Simulation summary

Task: estimate the DFT-r2SCAN result for CaAlAs [I4/mmm].
Answer: near-Fermi-level density of states (DOS, window half-width ≈ 0.2 eV) 0.465 states/eV per atom

Q: What does PBEsol+SOC give for MgZrRu4 [F-43m]?
A: The near-Fermi-level density of states (DOS, window half-width ≈ 0.2 eV) is 1.143 states/eV per atom.

Q: What does DFT (LDA) give for Hf2RhAu3 [P4mm] (-1% uniaxial strain along [110])?
A: The near-Fermi-level density of states (DOS, window half-width ≈ 0.2 eV) is 0.469 states/eV per atom, the strain energy E_s is 1.599 meV atom⁻¹ and the σ_uniaxial (tensile > 0) is -2.936 GPa.

Q: What does DFT-PBEsol give for WTa [Fd-3m] (at the lattice parameters of WMo)?
A: The near-Fermi-level density of states (DOS, window half-width ≈ 0.2 eV) is 0.622 states/eV per atom, the direction-averaged Drude plasma frequency is 8.627 eV and the direction-averaged ρλ is 6.038 10⁻¹⁶ Ω m².

Q: What does DFT-r2SCAN give for VAl [Cmcm]?
A: The near-Fermi-level density of states (DOS, window half-width ≈ 0.2 eV) is 0.568 states/eV per atom, the average Fermi velocity is 3.303 10⁵ m/s and the total energy with respect to the Cmmm structure is 109.2 meV atom⁻¹.

Task: estimate the r²SCAN+D3(BJ) result for Si2CGe [Fmm2] (-2.4% strain along the [001] axis, no transverse cell relaxation).
Answer: near-Fermi-level density of states (DOS, window half-width ≈ 0.2 eV) 0.028 states/eV per atom

Q: What does r²SCAN+SOC give for Hf2SiO [P63/mmc] ((0001) in-plane biaxial strain of +1.5%, no out-of-plane cell relaxation)?
A: The near-Fermi-level density of states (DOS, window half-width ≈ 0.2 eV) is 0.290 states/eV per atom, the strain energy E_s is 7.425 meV atom⁻¹ and the average of the two in-plane principal stresses (tension taken as positive) is 5.278 GPa.

Task: estimate the DFT-HSE06 result for CaCuAgSi2 [I-4m2].
Answer: near-Fermi-level density of states (DOS, window half-width ≈ 0.2 eV) 0.241 states/eV per atom

Q: What does BEEF-vdW give for Ag2MgGeS2Te2 [Fmm2]?
A: The near-Fermi-level density of states (DOS, window half-width ≈ 0.2 eV) is 0.099 states/eV per atom.

Task: estimate the DFT-HSE06 result for Cd2Zn [C2/m].
Answer: near-Fermi-level density of states (DOS, window half-width ≈ 0.2 eV) 0.273 states/eV per atom, G_VRH 9.20 GPa, isotropic Young's modulus in the Voigt–Reuss–Hill (VRH) scheme 26.01 GPa, ν_VRH 0.413, longitudinal wave speed c_L in a polycrystal 2.797 km/s and shear sound speed (polycrystalline) 1.077 km/s

Q: What does PBEsol+SOC give for Ru2Al3 [I4/mmm]?
A: The near-Fermi-level density of states (DOS, window half-width ≈ 0.2 eV) is 0.290 states/eV per atom.

Q: What does DFT-HSE06 give for YAuCu [I4mm]?
A: The near-Fermi-level density of states (DOS, window half-width ≈ 0.2 eV) is 0.309 states/eV per atom, the average Fermi velocity is 6.978 10⁵ m/s, the G_VRH is 29.42 GPa, the isotropic Young's modulus in the Voigt–Reuss–Hill (VRH) scheme is 79.62 GPa, the elastic modulus C11 is 115.7 GPa and the elastic modulus C12 is 64.92 GPa.

Q: What does AM05 give for Y2ZnIn3 [Cm] (at the lattice parameters of Ca2ZnIn3)?
A: The near-Fermi-level density of states (DOS, window half-width ≈ 0.2 eV) is 0.572 states/eV per atom.

Q: What does DFT-PBEsol give for VPd3Cu2 [P4/mmm]?
A: The near-Fermi-level density of states (DOS, window half-width ≈ 0.2 eV) is 0.793 states/eV per atom, the G_VRH is 72.02 GPa, the isotropic Young's modulus in the Voigt–Reuss–Hill (VRH) scheme is 192.4 GPa, the elastic modulus C11 is 292.4 GPa, the elastic modulus C12 is 128.5 GPa and the elastic modulus C13 is 170.6 GPa.

Task: estimate the r²SCAN+SOC result for VNb2W3 [P4/mmm].
Answer: near-Fermi-level density of states (DOS, window half-width ≈ 0.2 eV) 0.727 states/eV per atom

Task: estimate the r²SCAN+SOC result for MgY3N [Pmmm].
Answer: near-Fermi-level density of states (DOS, window half-width ≈ 0.2 eV) 0.682 states/eV per atom

Q: What does DFT (LDA) give for Ag2TeS [Cmc21]?
A: The near-Fermi-level density of states (DOS, window half-width ≈ 0.2 eV) is 0.166 states/eV per atom.

Task: estimate the mBEEF result for Zr6PdSi2 [P-62m].
Answer: near-Fermi-level density of states (DOS, window half-width ≈ 0.2 eV) 0.997 states/eV per atom

Q: What does DFT-r2SCAN give for tungsten diboride [Pmmn]?
A: The near-Fermi-level density of states (DOS, window half-width ≈ 0.2 eV) is 0.147 states/eV per atom, the G_VRH is 251.3 GPa, the isotropic Young's modulus in the Voigt–Reuss–Hill (VRH) scheme is 598.2 GPa, the ν_VRH is 0.190, the longitudinal wave speed c_L in a polycrystal is 7.423 km/s and the shear sound speed (polycrystalline) is 4.593 km/s.

Task: estimate the DFT (LDA) result for MgTaCu2 [P4/mmm].
Answer: near-Fermi-level density of states (DOS, window half-width ≈ 0.2 eV) 0.605 states/eV per atom and average Fermi velocity 5.646 10⁵ m/s

Q: What does DFT-PBEsol give for rock salt tantalum carbide [Fm-3m] (+4.5% strain along the [110] axis, no transverse cell relaxation)?
A: The near-Fermi-level density of states (DOS, window half-width ≈ 0.2 eV) is 0.325 states/eV per atom, the average Fermi velocity is 9.165 10⁵ m/s, the direction-averaged Drude plasma frequency is 8.029 eV, the direction-averaged ρλ is 7.171 10⁻¹⁶ Ω m², the strain energy E_s is 38.46 meV atom⁻¹ and the σ_uniaxial (tensile > 0) is 24.13 GPa.
When unstrained TaC (Fm-3m) is measured, the plasma energy is 7.9 eV (fit to optical phase data).

Q: What does WC give for W2Ru3Al [P4/mmm]?
A: The near-Fermi-level density of states (DOS, window half-width ≈ 0.2 eV) is 0.820 states/eV per atom.

Q: What does r²SCAN+rVV10 give for WRu2Ni [P4/mmm] ([001] axis strained uniaxially by +1%)?
A: The near-Fermi-level density of states (DOS, window half-width ≈ 0.2 eV) is 0.522 states/eV per atom, the average Fermi velocity is 5.030 10⁵ m/s, the strain energy E_s is 1.011 meV atom⁻¹ and the σ_uniaxial (tensile > 0) is 2.425 GPa.

Q: What does DFT-PBEsol give for Co3PdN [Pm-3m]?
A: The near-Fermi-level density of states (DOS, window half-width ≈ 0.2 eV) is 1.003 states/eV per atom, the spin polarization P close to the Fermi level is -62.45 %, the G_VRH is 110.2 GPa, the isotropic Young's modulus in the Voigt–Reuss–Hill (VRH) scheme is 287.5 GPa, the elastic modulus C11 is 435.7 GPa and the elastic modulus C12 is 149.4 GPa.